## AgCu2AsTe4 (I-42m)
HSE06 results
theoretical VBM–CBM gap: 0.22 eV

## chalcopyrite MgSiP2
TASK results
theoretical offset of the lowest direct gap above the band gap from the TASK meta-GGA: 0.00 eV

## Hf4Rh5Ir (C2/m, #12), (100) surface plane
r2SCAN results
specific surface energy: 2.27 J/m^2

## Sc2PCl2 (P-3m1)
r2SCAN+rVV10 results
shear modulus of elasticity: 24 GPa
tensile modulus: 59 GPa

## TiVC2 (C2/m, #12), (101) surface plane
r2SCAN results
specific surface energy: 1.50 J/m^2

## SrRhSi2 (P2_1/m, #11), (100) surface plane
r2SCAN results
work function φ: 2.28 eV

## Mo4FeB3 (I4/mcm, #140)
r2SCAN results
largest site-resolved magnetic moment: 2.31 μ_B
volume magnetization μ0M: 0.00 T
absolute DOS spin polarization at EF: 0.00 %
min(E_non-FM) − EFM: -29 meV per magnetic atom

## RuO2 (Pa-3)
r2SCAN results
mean atomic volume: 9.5 Å³ per atom
lab value: RuO2 (P42/mnm): volume = 10.45 Å³/atom (diffraction)

## Zr2S3 (C2/m, #12)
HSE06 results
theoretical VBM–CBM gap: 0.00 eV

## MgCd3Te4 (Amm2, #38)
the study of doping limits (r2SCAN+rVV10, against HSE06's band edges) results
CBM energy minus n-type Fermi-level pinning energy: -0.12 eV
VBM-referenced Fermi energy at the hole-doping limit: 0.01 eV

## HfTi2AlN (Cmcm, #63), (010) surface plane
r2SCAN results
remark: on (010), O next to Hf and Ti, H to Hf
energy barrier for H2O dissociation from the molecularly adsorbed state (r²SCAN): 0.00 eV
H2O dissociation TS energy (r2SCAN): -0.971 eV

## Ag2InAlTe4 (I-4)
r2SCAN results
calculated density: 5.56 g/cm3
signed distance to the hull of all other phases (positive above): 0 meV per atom
atomisation energy per atom: 3.01 eV/atom

## CaCuAs (P6_3/mmc, #194)
r2SCAN results
bulk modulus K: 71 GPa

## Sb2POF13 (P2_1/c, #14)
r2SCAN+rVV10 results
bulk modulus K: 13 GPa

## Pd4CuAl (C2/m, #12)
r2SCAN results
net magnetization: 0.00 μB/atom

## CuFeO3 (C2/m, #12)
r2SCAN+U results
E_form: -1.05 eV/atom